First-principles data

Q: What does mBEEF give for trigonal Hf₃Ta₂NbC₆ [P-3m1] (lattice fixed to that of Ti₃Ta₂NbC₆)?
A: The electronic density of states near the Fermi level (within about 0.4 eV) is 0.245 states/eV per atom.

Task: estimate the DFT-LDA result for trigonal ZrMo₃S₅Te₃ [P3m1] (remark: doubtful: it includes the strain energy of another functional's geometry).
Answer: enthalpy of formation -0.83 eV per atom

In experiments on unstrained MnSe2 (Pa-3), the volume is 22.02 Å³/atom (diffraction).
Q: What does r2SCAN+rVV10 give for 1T-MnSe2 [P-3m1] (+2.25% biaxial strain in the (0001) plane)?
A: The volume is 21.2 Å³/atom.

Q: What does r2SCAN meta-GGA give for orthorhombic CaF₂ [Pnnm]?
A: The energy relative to the fluorite phase is 87.46 meV per atom.

Task: estimate the r2SCAN meta-GGA result for trigonal PbCd₂SSe₂ [P3m1] (remark: without LO-TO splitting).
Answer: highest optical phonon frequency at Γ 221 1/cm

Q: What does r2SCAN meta-GGA give for tetragonal Na₂InGaSe₄ [I-4]?
A: The volume is 28.4 Å³/atom.

Task: estimate the GAM result for trigonal CaTlO₆Br [P312] (lattice fixed to that of CaTlO₆I) (remark: doubtful).
Answer: ε(0) 18.8

Q: What does AM05 give for YPd2Sn [Fm-3m] (at 5 GPa)?
A: The lowest q = 0 optical phonon frequency ν_opt (minus sign if imaginary) is 80.61 1/cm.

Q: What does SevenNet-l3i5 (machine-learned potential) give for tetragonal Ti₃MoNi₂ [P4/mmm]?
A: The volume is 14.3 Å³/atom.

Q: What does PET-OMat-S+D3(BJ) (machine-learned potential) give for ZnLu2O4 [Fd-3m]?
A: The mean κ_lat (T = 300 K) is 8.590 W/(m K) and the average lattice thermal conductivity of the isotopically pure crystal at room temperature is 8.634 W/(m K).

Q: What does MACE-MPA-0 (machine-learned potential) give for AgCuIn2S2Te2 [C2]?
A: The Voigt–Reuss–Hill shear modulus is 14.89 GPa, the Hill Young's modulus EH is 40.25 GPa, the Γ-point frequency of the computational cell's topmost phonon branch is 260.8 1/cm, the Hill-averaged Poisson ratio is 0.352, the vL (polycrystal) is 3.495 km s⁻¹ and the transverse elastic wave velocity in the polycrystal is 1.672 km s⁻¹.

Q: What does PBEsol+DMFT give for monoclinic Ca₃MnC₄ [C2/m]?
A: The largest paramagnetic-state d-shell local moment at long times is 2.366 Bohr magnetons and the maximum instantaneous local moment of a d shell is 2.760 Bohr magnetons.

Q: What does WC give for cubic ordered Hf₀.₂₅Zr₀.₇₅C [Pm-3m]?
A: The electronic density of states near the Fermi level (within about 0.2 eV) is 0.147 states/eV per atom.

Task: estimate the DFT (PBEsol) result for B2AsSb [R3m].
Answer: lowest q = 0 optical phonon frequency ν_opt (minus sign if imaginary) 80.81 1/cm

Q: What does LDA+U give for monoclinic VF₂Cl₂ [P2/c] (at 4.5 GPa)?
A: The largest atomic spin magnetic moment is 1.031 Bohr magnetons.

Task: estimate the DFT (PBEsol) result for CaYB4 [P6/mmm].
Answer: volume 11.9 Å³/atom

Task: estimate the r2SCAN+rVV10 result for rhombohedral MoTe₃S₈ [R-3m] (remark: doubtful: the cell and its end members may not have kept one structure).
Answer: E_mix (ref. TeS₂ and MoS₂, both R-3m) 14.27 meV per atom

Task: estimate the PBEsol+SOC result for trigonal PtZn₂ [P-3m1] (lattice fixed to that of PtAu₂).
Answer: lowest q = 0 optical phonon frequency ν_opt (minus sign if imaginary) 57.69 1/cm

Q: What does DFT (PBEsol) give for monoclinic Ga₂Al₄N₃As₃ [Cm]?
A: The volume is 16.0 Å³/atom.

Q: What does DFT (PBEsol) give for trigonal LaZrSbO₆ [P312]?
A: The incompressibility is 134 GPa.

As measured, In0.2Ga0.8As (alloy, F-43m) has a band gap of 1.13 eV (film, 300 K, direct; epitaxial single crystal on (100) GaAs, n = 1e17-1e18 cm-3, electroreflectance).
Task: estimate the HSE06 hybrid DFT result for tetragonal ordered In₀.₂Ga₀.₈As [I-4m2].
Answer: calculated smallest direct gap 1.081 eV

Q: What does HSE06 hybrid DFT give for tetragonal NaAgCdPbO₄ [I-4] (remark: doubtful)?
A: The calculated electronic band gap is 1.08 eV.

In the lab, ZnTe (F-43m) shows a volume of 28.22 Å³/atom (diffraction).
Q: What does HSE06 hybrid DFT give for zinc-blende ZnTe?
A: The volume is 29.0 Å³/atom.

Task: estimate the DFT-LDA result for orthorhombic ZrInSn [Cmcm].
Answer: electronic density of states near the Fermi level (within about 0.2 eV) 0.523 states/eV per atom